Computed values

| Formula | Symmetry | System | observed | Method | Remark | Result |
|---|---|---|---|---|---|---|
| Na3Sr3AsSb2 | P-62m | at 3 GPa | - | PET-OMat-S (machine-learned potential) | - | V/N 28.5 Å³ per atom |
| indium disilicate | P21/c | - | In2Si2O7 (C2/m): highest zone-centre phonon = 1175 cm⁻¹ (infrared spectroscopy) | DFT (r2SCAN) | without LO-TO splitting | ω_max(Γ) 1199 cm^-1 |